Calculated properties

Y2Mn3Sb3O14 (space group C2/m, No. 12) by PBE+U → calculated Eg sampled on the k-grid (possibly larger than the full-zone gap, set to 0 when less than 0.1 eV) 1.26 eV
rutile WO2 by DFT-PBEsol → electronic density of states near the Fermi level (within about 0.2 eV) 0.297 states/eV per atom
Sr2HfPbO6 (space group P4/mmm, No. 123) by DFT-PBE (remark: doubtful) → harmonic mean of the directional hole effective masses 1.237 m₀
Al4As3N (space group P-43m) by DFT-PBEsol → atomic volume 18.9 Å^3/atom
zinc-blende Sn0.5Ge0.5, (001)-plane biaxial strain: +3% by DFT-PBEsol (remark: without LO-TO splitting) → highest Γ-point phonon frequency 220 cm⁻¹
NiPdGe2 (space group Pmn21, No. 31), (001)-plane biaxial strain: -4.5% by DFT (LDA) → electronic density of states near the Fermi level (within about 0.2 eV) 0.405 states/eV per atom, E_strain 41.86 meV per atom, direction-averaged in-plane stress σip (positive for tension) -9.993 GPa
TiSi2N4 (space group Cc, No. 9) by DFT-PBE → ΔHf -1.02 eV per atom
orthorhombic BaTiO3 by DFT-HSE06 → calculated electronic band gap 3.82 eV [experiment: BaTiO3 (P4mm): band gap 3.1 eV (powder, diffuse reflectance)]
ZnSiN2 (space group P3m1, No. 156), (0001)-plane biaxial strain: +2.25% by DFT-PBEsol → atomic volume 10.8 Å^3/atom
ordered Si2.5Ge0.5C2 (space group Cm, No. 8), +1% axial strain in the [100] direction by DFT-PBE → electronic density of states near the Fermi level (within about 0.2 eV) 0.100 states/eV per atom, E_strain 1.319 meV per atom, uniaxial tensile stress (negative in compression) 3.381 GPa
ordered Hg0.75Zn0.25Te (space group P-4m2, No. 115), (001)-plane biaxial strain: +2.4% by PET-OMAD-S (machine-learned potential) → E_strain 4.485 meV per atom, direction-averaged in-plane stress σip (positive for tension) 0.852 GPa
GdYN2 (space group P4/mmm, No. 123) by DFT (LDA) → net spin moment 1.75 μB/atom